## Ga5AlP6 (space group C222), -1.2% biaxial strain parallel to (001)
r2SCAN results
static ε_r: 11.0

## NiTi austenite
EAM (force field) results
polycrystalline longitudinal elastic wave velocity v_l: 5.466 km/s
shear sound speed (polycrystalline): 2.620 km/s
θ_D from elastic constants: 362.6 K
lab value: NiTi (P21/m): Debye temperature = 356.5 K (polycrystal, calorimetric, relaxation calorimetry)

## Na2RuO3 (space group C2/m)
r2SCAN results
D(E) averaged from about 0.4 eV below to about 0.4 eV above E_F: 0.300 states/eV per atom
spin polarization ratio near the Fermi energy: -97.45 %
maximum local spin moment: 1.450 μ_B

## ZnO (space group P42/mnm)
HSE06 results
calculated direct gap E_g,dir: 2.558 eV
lab value: ZnO (wurtzite, P63mc): band gap = 3.2 eV

## Ni (space group Fm-3m)
PBEsol results
D(E) averaged from about 0.2 eV below to about 0.2 eV above E_F: 1.735 states/eV per atom
mean Fermi speed: 2.784 10⁵ m/s
spin polarization ratio near the Fermi energy: -79.52 %
maximum local spin moment: 0.629 μ_B
lab value: ordered moment = 0.6 μB (fcc, for Ni, 0 K, neutron diffraction)

## InGa3P4 (space group R3m), -1.5% biaxial strain in the (0001) plane
MS2 results
hole eff. mass (directional harmonic avg.): 0.296 m_e

## TaSiC2 (space group P63mc)
PBE results
remark: doubtful: it includes the strain energy of another functional's geometry
formation enthalpy: 0.08 eV per atom

## NiMo (space group P-6m2), keeping the NiFe lattice
r2SCAN+rVV10 results
magnetization M: 0.00 Bohr magnetons per atom

## Na2Li3F5 (space group I4/mmm), -1.5% biaxial strain parallel to (001)
PET-MAD-S 1.6 (machine-learned potential) results
ΔE vs. the undeformed cell: 1.966 meV/atom
mean in-plane stress (negative in compression): -2.182 GPa

## Mo2SSe3 (space group P-3m1)
HSE06@PBE results
calculated direct gap E_g,dir: 1.911 eV

## Mg5Cd3S8 (space group P-4)
GLLB-SC results
effective mass of electrons: 0.29 m_e

## HfNbW2Mo4 (space group P4/mmm)
AM05 results
D(E) averaged from about 0.2 eV below to about 0.2 eV above E_F: 0.583 states/eV per atom